Simulation summary

Ti2Ta2AlC3 MAX phase | DFT (r2SCAN) | V/N: 12 A^3/atom
In2C3Te3 (space group No. 156) | r²SCAN+rVV10 | V/N: 25 A^3/atom
GeSi2As (space group No. 164) | r²SCAN+D4 | V/N: 22 A^3/atom
LiAlC (lithium aluminum carbide) (space group No. 186) | HSE06+D3 | V/N: 9 A^3/atom
MgSnO2F2 (space group Pmmm) | DFT (r2SCAN) | V/N: 12 A^3/atom
Cs3Rb5(SH)4I4 (space group No. 160) | r²SCAN+rVV10 | V/N: 36 A^3/atom
silica (SiO2) (space group No. 12) | DFT (r2SCAN) | V/N: 20 A^3/atom; vs experiment: volume = 19.52 Å³/atom (340 K, diffraction)
intermetallic FeNiBe2 (space group No. 123) | DFT (r2SCAN) | V/N: 9 A^3/atom
CaSnSe2 (calcium tin selenide) (space group No. 141) | hybrid DFT (HSE06) | V/N: 27 A^3/atom
Y2Te3S2 (space group No. 63) | DFT (r2SCAN) | V/N: 26 A^3/atom
Ti3Sn (space group Pm-3m) | r²SCAN+rVV10 | V/N: 18 A^3/atom
Al2SnSb2 (aluminum tin antimonide) (space group No. 62) | HSE06+D3 | V/N: 29 A^3/atom
TiNb4N14 (space group Cmmm) | DFT (r2SCAN) | V/N: 13 A^3/atom
ZnCo2Se4 (zinc cobalt selenide) (space group No. 227) | r²SCAN+rVV10 | V/N: 18 A^3/atom
ZnAlAsSe (space group P-3m1) | r²SCAN+rVV10 | V/N: 23 A^3/atom
intermetallic Co5Pt (space group No. 189) | DFT (r2SCAN) | V/N: 12 A^3/atom
La2NiN2 (lanthanum nickel nitride) (space group No. 139) | DFT (r2SCAN) | V/N: 17 A^3/atom
Nd2TiO5 (neodymium titanium oxide) (space group No. 14) | DFT (PBEsol) | V/N: 15 A^3/atom; vs experiment: Nd2TiO5 (Pnma): volume = 14.61 Å³/atom (diffraction)
Pb7Mn2Si6O21 (space group No. 155) | DFT (r2SCAN) | V/N: 14 A^3/atom
Li3B5O8(OH)2 (space group No. 92) | DFT (r2SCAN) | V/N: 8 A^3/atom; vs experiment: volume = 8.54 Å³/atom (diffraction)
intermetallic Ti2Ni2Cd (space group No. 127) | DFT (r2SCAN) | V/N: 15 A^3/atom
mercurous tungstate (Hg2WO4) (space group No. 7) | hybrid DFT (HSE06) | V/N: 17 A^3/atom
Cs4Te3S3 (space group No. 4) | r²SCAN+rVV10 | V/N: 38 A^3/atom
LiZrSe2 (lithium zirconium selenide) (space group No. 227) | DFT (r2SCAN) | V/N: 20 A^3/atom